Calculated properties

Compound & Space group & Case & measured & Functional & Remark & Calculated band gap [eV] \\
\hline
CdI2-type magnesium bromide & P$\bar{3}$m1 & (0001) biaxial strain, ε = -1% & unstrained MgBr2 (P-3m1): band gap = 8.2 eV & PBE+D3(BJ) & - & 4.52 \\
Co$_2$HfSi$_2$ & I4/mmm & at 12 gigapascals & - & LDA (VWN) & - & 0.00 \\
BaYMn$_2$O$_5$ & P4/mmm & uniaxial ε_[001] = +2.4%, ε$_⊥$ = 0 & - & DFT (PBEsol) & not the ground state & 0.00 \\
selenium diiodide & P4$_2$/mnm & - & - & PBE0 & - & 2.27 \\
ordered Cd$_{0.5}$Hg$_{0.5}$Te & P3m1 & uniaxial strain ε = -3% along [11$\bar{2}$0] & - & PBEsol+D3 & - & 0.23 \\
CoAu$_4$ & P$\bar{1}$ & - & - & revPBE & - & 0.00 \\
tungsten disulphide & - & 2D form, +1% uniaxial strain along the shortest lattice vector & - & DFT (PBE) & - & 1.74 \\
ferroelectric lithium tantalate & - & - & band gap = 4.64 eV (optical absorption edge) & GW (G₀W₀@PBE) & - & 5.21 \\
ZrNb$_2$MoN$_4$ & Cm & - & - & RPBE & - & 0.00 \\
ScIn2AlO6 & Cm & on the lattice of ScGa2AlO6 & - & DFT (r2SCAN) & - & 3.22 \\
ordered Ta$_{0.5}$Nb$_{0.5}$As$_{0.25}$P$_{0.75}$ & Pmm2 & uniaxial strain ε = -1.2% along [100] & - & DFT (r2SCAN) & - & 0.00 \\
Ca$_2$TiNbSe$_6$ & P$\bar{3}$m1 & - & - & DFT (PBE) & - & 0.00 \\
Sc2TiBiO6 & R3 & +1.6% biaxial strain in the (11-20) plane & - & DFT (PBEsol) & doubtful: the gap is so narrow that the bands may be crossed or inverted & 0.08 \\
Cd8S5Se3 & Pm & - & - & HSE06@PBE & - & 1.78 \\
Ga$_3$V$_3$N$_8$ & Pm & - & - & hybrid DFT (HSE06) & - & 1.50 \\
Mg2LaNbO6 & Fm-3m & - & - & HSE06@PBE & doubtful: the step to a band edge, which was taken from another method's bands, may not hold here & 1.57 \\